V4O7 (space group P-1) was studied in r²SCAN+U, where its volume equals 10.2 Å³/atom. As measured, V4O7 (P-1) has a volume of 9.82 Å³/atom (diffraction).